Computed values

We ran PBEsol on TiRuNiAl (F-43m, no. 216) and found that its K0 is 203 GPa.
When Ag8SF6 (R-3) is calculated with LDA (remark: doubtful: it includes the strain energy of another functional's geometry), the enthalpy of formation is -0.85 eV atom⁻¹.
When Fr2CsBiH2F4 (I4/mmm) is calculated with SCAN+rVV10, the average volume per atom is 25.0 Å³/atom.
When rock-salt CaO (Fm-3m) is calculated with B3LYP, the average volume per atom is 14.2 Å³/atom. Experimentally, it has a volume of 13.92 Å³/atom (300 K, diffraction).
When Cu5InTe (P4/mmm, no. 123) (on the lattice of Ni5InTe) is calculated with HSE06, the computed energy gap is 0.00 eV.
When Ag2ZnGeTe4 (I-4, no. 82) (+2.4% shear strain between [100] and [001]) is calculated with PBE0, the computed energy gap is 1.43 eV.
We ran PET-MAD-S 1.6+D3(BJ) (machine-learned potential) on Li2CdSnTe4 (I-4, no. 82) and found that its elastic constant C44 is 15.87 GPa, its highest phonon frequency at q = 0 for the cell used in the calculation is 345.1 cm⁻¹, its Hill-averaged Poisson ratio is 0.318, its polycrystalline longitudinal sound velocity is 2.928 km/s, its transverse wave speed cT in a polycrystalline solid is 1.514 km/s and its θD from elastic constants is 158.5 K.
When ordered K2Si0.5Ge0.5P2 (I222, no. 23) (-2% uniaxial strain along [001]) is calculated with PBEsol, the computed minimum direct energy gap is 1.387 eV.